Calculated properties

HSE06@PBE run on Sn2OH2 [C2/m] finished: theoretical energy gap = 0.79 eV
DFT-PBEsol run on Sr2HfZrO6 [P4/mmm], on the lattice of Sr2HfTiO6 finished: theoretical energy gap = 3.57 eV
HSE06@PBE run on cubic ZrBaO3, input structure: Amm2 (No. 38) finished: theoretical energy gap = 5.06 eV [experiment: band gap = 5.3 eV (cubic perovskite)]
PBE+D3(BJ) run on 4H-SnS2, +1.6% biaxial strain parallel to (0001) finished: theoretical energy gap = 0.91 eV [experiment: unstrained SnS2 (4-layer polytype, P63mc): band gap = 2.22 eV (optical absorption)]
DFT-r2SCAN run on ReMoS2Te2 [P-6m2] finished: theoretical energy gap = 0.00 eV
DFT-HSE06 run on ordered W0.5Mo0.5O3 [P42_12] finished: theoretical energy gap = 1.62 eV
DFT-PBE run on W4C3Si5 [Cm] finished: theoretical energy gap = 0.00 eV
DFT-PBE run on CaH2O2, 2D sheet, under an in-plane biaxial strain of +3% finished: theoretical energy gap = 3.66 eV
optB88-vdW run on Nb-W-Mo compound Nb3W2Mo [P3m1], +0.8% uniaxial strain parallel to [11-20] finished: theoretical energy gap = 0.00 eV
PW91 run on ordered In0.5GaAl0.5O3 [Cm] finished: theoretical energy gap = 1.67 eV
DFT-r2SCAN run on Ga3AsSb2 [I-4m2], same cell size and shape as In3AsSb2 finished: theoretical energy gap = 0.00 eV
HSE06@PBE run on indium gallium phosphide (InGa2P3) [Cm] finished: theoretical energy gap = 1.50 eV